- CuSbS₂ in Pnma, #62: Slack's formula on r²SCAN+D3's elastic constants lattice thermal conductivity estimated with the Slack equation at room temperature 3.1 W/(m·K) [measured: thermal conductivity = 1.5 W/(m K) (300 K)]
- Sr₆CdZr(BO₃)₆ in R3̄, #148: Slack's formula on r²SCAN's elastic constants lattice thermal conductivity estimated with the Slack equation at room temperature 2.54 W/(m·K)
- LiHfON in I4₁md, #109: Slack's formula on r²SCAN's elastic constants lattice thermal conductivity estimated with the Slack equation at room temperature 21.0 W/(m·K)
- chalcopyrite ZnGeP₂: Slack's formula on r²SCAN's elastic constants lattice thermal conductivity estimated with the Slack equation at room temperature 15.5 W/(m·K) [measured: thermal conductivity = 36 W/(m K) (chalcopyrite, single crystal)]
- Ti₈O₁₃ in P1̄, #2: Slack's formula on r²SCAN+U+rVV10's elastic constants lattice thermal conductivity estimated with the Slack equation at room temperature 3.08 W/(m·K)
- cubic double perovskite Ba₂ScTaO₆: Slack's formula on r²SCAN's elastic constants lattice thermal conductivity estimated with the Slack equation at room temperature 22.53 W/(m·K)
- CuMg₂GaSe₄ in I4̄2m, #121: Slack's formula on r²SCAN's elastic constants lattice thermal conductivity estimated with the Slack equation at room temperature 2.0 W/(m·K)
- Cd2ZnS3 in Cmc21: Slack's formula on r²SCAN's elastic constants lattice thermal conductivity estimated with the Slack equation at room temperature 1.24 W/(m·K)
- chalcopyrite MgSnAs₂: Slack's formula on r²SCAN's elastic constants lattice thermal conductivity estimated with the Slack equation at room temperature 3.3 W/(m·K)
- RuP₄ in C222₁, #20: Slack's formula on r²SCAN's elastic constants lattice thermal conductivity estimated with the Slack equation at room temperature 42.2 W/(m·K)
- AgNi₂TeO₆ in P1, #1: Slack's formula on r²SCAN+U's elastic constants lattice thermal conductivity estimated with the Slack equation at room temperature 3.94 W/(m·K)
- α-PbO2-type GeO2 in Pbcn: Slack's formula on r²SCAN's elastic constants lattice thermal conductivity estimated with the Slack equation at room temperature 26.9 W/(m·K) [measured: GeO2 (P42/mnm): thermal conductivity = 52.9 W/(m K) (film, 1100 nm, along c, 300 K, time-domain thermoreflectance)]